First-principles data

When Mg5SeTe4 in R3m is calculated with MACE-MPA-0 (machine-learned potential) (remark: without LO-TO splitting), the top optical phonon is 276 cm-1.
We ran MACE-MPA-0 (machine-learned potential) on AlInO3 in Cm and found that its lowest optical phonon at the zone centre (negative if imaginary) is 75.21 cm⁻¹.
We ran r²SCAN on PdFe2Mn in Pmmm (keeping the MnFe2Ni lattice) and found that its calculated band gap is 0.00 eV.
When Sr3GeSe4 in Pm-3m is calculated with PET-MAD-S 1.6 (machine-learned potential), the energy of formation is -1.79 eV/atom.
We ran GGA-PBE on PbCa3F8 in Cmmm (+3% equibiaxial strain in (001)) and found that its lattice constant a is 8.211 Å, its lattice constant b is 11.67 Å, its lattice constant c is 3.862 Å, its density is 4.303 g/cm³, its mean distance to the nearest neighbour is 2.413 Å and its shortest distance from Pb to its first shell of neighbours is 2.537 Å.
We ran HSE06@PBE on AlIn5P6 in P-4m2 (at 1.5 GPa) and found that its calculated smallest direct gap is 1.808 eV.
We ran GGA-PBEsol on Hf2Sn3O10 in Cmmm (remark: doubtful: it includes the strain energy of another functional's geometry) and found that its energy of formation is -2.35 eV/atom.
We ran GGA-PBEsol on NbMoN2 in I4_1/amd and found that its density of states within about 0.2 eV of the Fermi level is 0.593 states/eV per atom.
When Sc2YN3 in P-3m1 is calculated with MACE-MPA-0 (machine-learned potential), the shear modulus (Hill average) is 145.7 GPa, the Young's modulus (Hill average) is 346.8 GPa, the elastic constant C11 is 379.6 GPa, the elastic constant C12 is 90.79 GPa, the elastic constant C13 is 86.87 GPa and the elastic constant C33 is 392.3 GPa.
We ran HSE06@PBE on CdAlInTe4 in I-4 and found that its calculated band gap is 2.00 eV.
We ran MS2 on a free-standing 2D crystal of ReMoSe3S (+2.4% uniaxial strain along the shortest lattice vector) and found that its work function is 4.30 eV.
We ran GGA-PBE on γ-TeO2 in P212121 and found that its longest distance from Te to its first shell of neighbours is 2.220 Å.
We ran GFN1-xTB (tight binding) on Sn5Si3 in P3m1 and found that its volume is 29.2 Å³/atom.
We ran SevenNet-0+D3(BJ) (machine-learned potential) on Bi2Te2Se in R-3m (-3% equibiaxial strain in (0001)) and found that its volume is 30.9 Å³/atom.
We ran GGA-PBE on Sn3C2Ge in I-4m2 (-0.75% uniaxial strain parallel to [110]) and found that its lattice constant a is 3.830 Å, its lattice constant c is 16.50 Å, its density is 6.210 g/cm³, its mean distance to the nearest neighbour is 2.313 Å, its shortest distance from Sn to its first shell of neighbours is 2.253 Å and its longest distance from Sn to its first shell of neighbours is 2.570 Å.
When Ti2PbBaO6 in Amm2 (+0.75% equibiaxial strain in (001)) is calculated with GGA-PBE, the mean electron mass is 0.87 m_e.
In the lab, GaAs (P63mc) shows a highest zone-centre phonon of 267 cm⁻¹ (nanostructure, Raman scattering at room temperature). When 2H-gallium arsenide is calculated with GGA-PBEsol (remark: without LO-TO splitting), the top optical phonon is 264 cm-1.
When Sc3In2N5 in C2/m is calculated with revPBE, the hole mass (harmonic mean over directions) is 0.511 m_e.
When AlGaN2 in P3m1 (-2% equibiaxial strain in (0001)) is calculated with HSE06@PBE, the calculated smallest direct gap is 3.970 eV.
When Ni3Co3Mn2 in P4mm is calculated with SevenNet-0 (machine-learned potential) (remark: without LO-TO splitting), the top optical phonon is 228 cm-1.
We ran PET-OMat-S (machine-learned potential) on TiVHfN3 in P-3m1 (ordered, space group P-3m1, 33% unlike pairs) and found that its bulk modulus is 247 GPa.
When ZnCaO2 in R-3m is calculated with r²SCAN, the mean electron mass is 0.36 m_e.
We ran PET-MAD-S 1.6+D3(BJ) (machine-learned potential) on Mg4SiGe in P4/mmm (-3% uniaxial strain along [100]) and found that its volume is 20.5 Å³/atom.
When Ba2TiSnO6 in P4/mmm (-1% biaxial strain in the (001) plane) is calculated with GGA-PBE, the energy relative to the unstrained cell is 2.752 meV/atom and the mean in-plane stress, positive in tension is -3.106 GPa.
We ran HSE03 on AlIn2P3 in Cc and found that its calculated smallest direct gap is 2.090 eV.
We ran DFT-LDA on a sheet of GeSe (remark: doubtful) and found that its ionization energy is 5.69 eV.
When MoHfN2 in P-3m1 is calculated with PET-OMat-S (machine-learned potential), the elastic constant C44 is 192.0 GPa, the Poisson's ratio (Hill average) is 0.262, the longitudinal speed of sound in a polycrystal is 6.501 km/s, the transverse speed of sound in a polycrystal is 3.694 km/s and the elastic Debye temperature is 549.1 K.
As measured, unstrained HfO2 (monoclinic, P21/c) has a smallest direct gap of 5.61 eV (powder, 300 K, diffuse reflectance). When rutile HfO2 in P42/mnm (-1% uniaxial strain along [100]) is calculated with HSE, the calculated smallest direct gap is 5.691 eV.
When α-SnO in P4/nmm is calculated with SevenNet-l3i5 (machine-learned potential) (remark: doubtful: it includes the strain energy of another functional's geometry), the energy relative to the Cmc21 structure is -116.0 meV/atom.
When diplatinum silicide (Pt2Si) in P6_3/mmc (at 3 GPa) is calculated with GGA-PBE (remark: doubtful), the lattice constant c is 6.179 Å.
When B5Al3N8 in P3m1 is calculated with GGA-PBEsol, the mean electron mass is 0.57 m_e.
When MoLa2N2O2 in P-6m2 (at 10 GPa) is calculated with GGA-PBEsol, the volume is 14.0 Å³/atom.